Formula; Space group; Case; Functional; Remark; Result; experiment
half-Heusler SnPdTi; F-43m; -; GGA-PBEsol; -; average volume per atom 19 Å³ per atom; -
YCu2In; Fm-3m; on the lattice of YAg2In; PET-OMAD-S (machine-learned potential); without LO-TO splitting; ω_max(Γ) 144 1/cm; -
NbTiGe; P3m1; -; r²SCAN; -; "basal-plane ρλ 10.92 10⁻¹⁶ Ω m²; ρλ figure of merit for c-axis transport 52.19 10⁻¹⁶ Ω m²"; -
InNaSe2; R-3m; biaxially strained by -1.2% in the (0001) plane; HSE06@PBE; -; calculated lowest direct bandgap 2.083 eV; -
CdPb3Te4; R-3m; -; PET-OMAD-S (machine-learned potential); -; average volume per atom 32 Å³ per atom; -
AlBPSb; P3m1; under uniaxial strain of +0.8% in the [0001] direction; GGA-PBEsol; -; calculated lowest direct bandgap 1.184 eV; -
antifluorite Li2Se; Fm-3m; -1.6% uniaxial strain along [001]; GGA-PBEsol; -; incompressibility 36 GPa; -
Sr3BaO4; Pm-3m; -; rigid-ion Morse (force field); -; average volume per atom 18 Å³ per atom; -
PdCu; Pm-3m; at the lattice parameters of BePd; GGA-PBE; doubtful; average DOS within approximately ±0.2 eV of the Fermi level 0.623 states/eV per atom; -
rhombohedral double perovskite IrLaBa2O6; -; -; GGA-PBEsol; -; average volume per atom 15 Å³ per atom; -
zinc-blende InP; F-43m; -1.2% uniaxial strain along [111]; mBJ; -; effective mass of electrons 0.12 m₀; unstrained InP (F-43m): electron mass = 0.077 m_e (at Γ)
SnSi2; P3m1; -; GW (G0W0 from PBE); -; calculated VBM–CBM gap 0.5 eV; -
InAgLi2; F-43m; -; PET-OMAD-S (machine-learned potential); -; "shear modulus (VRH average) 18.77 GPa; E_Hill 49.94 GPa; C11 57.79 GPa; C12 44.49 GPa; C44 36.40 GPa; Poisson's ratio from the Hill-averaged bulk and shear moduli 0.330"; -
CsCl-type PdCa; Pm-3m; -; rSCAN; doubtful; average Fermi velocity 4.880 10⁵ m/s; -
buetschliite (CaK2C2O6); -; -; GGA-PBEsol; -; average volume per atom 14 Å³ per atom; volume = 13.76 Å³/atom (diffraction)
scandium monoarsenide (ScAs); Fm-3m; at the lattice parameters of ScP; GGA-PBEsol; -; "mean nearest-neighbour distance 2.625 Å; mean As-site bond distance (CN = 6) 2.625 Å"; -
rock-salt SrSe; Fm-3m; -; GGA-PBEsol; -; "shear modulus (VRH average) 29.21 GPa; E_Hill 72.18 GPa; C11 106.9 GPa; C12 14.70 GPa; C44 21.34 GPa; maximum phonon frequency at Γ (simulation cell) 149.1 1/cm"; -
Ti3ZrN4; Pm-3m; -; GGA-PBEsol; -; "theoretical density 6.008 g cm⁻³; mean nearest-neighbour distance 2.158 Å; lattice constant a 4.316 Å; average distance d_avg from Ti to the 6 nearest atoms 2.158 Å; average distance d_avg from Zr to the 6 nearest atoms 2.158 Å"; -
Al2CuPt; P3m1; -; PET-MAD-S 1.6 (machine-learned potential); -; lowest q = 0 optical phonon frequency ν_opt (minus sign if imaginary) 88.19 1/cm; -
TiWC2; Pmm2; -; PET-MAD-S 1.6 (machine-learned potential); without LO-TO splitting; ω_max(Γ) 628 1/cm; -
AgCu3Br4; Pm-3m; -; r²SCAN; -; ΔE_f -0.3 eV/atom; -
hcp yttrium; P63/mmc; -; GGA-PBEsol; -; "theoretical density 4.721 g cm⁻³; mean nearest-neighbour distance 3.482 Å; lattice constant a 3.594 Å; lattice parameter c 5.593 Å; mean Y-site bond distance (CN = 12) 3.538 Å"; density = 4.47 g/cm³, a = 3.645, c = 5.731 Å (α, hcp, 298 K)
La4Sb3P; Pm-3m; -; PET-OMAD-S (machine-learned potential); -; average volume per atom 32 Å³ per atom; -
AlMoNbTi; F-43m; -; r²SCAN; -; average volume per atom 16 Å³ per atom; -
B2 LiMg; Pm-3m; -; PBE+D3(BJ); -; "average DOS within approximately ±0.2 eV of the Fermi level 0.402 states/eV per atom; polarization-averaged intraband plasma energy 7.176 eV; ⟨ρλ⟩ (orientational average) 9.417 10⁻¹⁶ Ω m²"; -
CaMg2N2; P-3m1; -; CHGNet 0.3.0+D3(BJ) (machine-learned potential); -; lowest q = 0 optical phonon frequency ν_opt (minus sign if imaginary) 113.2 1/cm; -
Al3AsSb2; P3m1; under uniaxial strain of -3% in the [0001] direction; HSE06@PBE; -; calculated VBM–CBM gap 1.0 eV; -
GaBNP; P3m1; biaxially strained by +2.4% in the (0001) plane; GGA-PBE; -; "harmonic mean of the directional hole effective masses 0.363 m₀; total energy per atom referenced to zero strain 16.13 meV/atom; mean in-plane stress (negative in compression) 8.463 GPa"; -
zincblende zinc monoselenide; F-43m; under uniaxial strain of -1.6% in the [001] direction; GGA-PBEsol; -; incompressibility 67 GPa; unstrained ZnSe (F-43m): bulk modulus = 61.8 GPa
rutile tin(IV) oxide; P42/mnm; biaxially strained by -2% in the (001) plane; MACE-MPA-0+D3(BJ) (machine-learned potential); without LO-TO splitting; ω_max(Γ) 764 1/cm; unstrained SnO2 (rutile, P42/mnm): highest zone-centre phonon = 776 cm⁻¹ (B2g Raman)
fcc calcium metal; Fm-3m; biaxially strained by +2% in the (111) plane; AM05; -; calculated VBM–CBM gap 0.0 eV; unstrained Ca (fcc, Fm-3m): band gap = 0 eV (a metal, no gap)
tetragonal titanium(II) hydride; -; under 7.5 GPa; GGA-PBEsol; doubtful; electrical resistivity at 300 K 18 uOhm cm; TiH2 (Fm-3m) at ambient pressure: resistivity = 71 μΩ cm (polycrystal, 298 K, AC impedance at 10 Hz)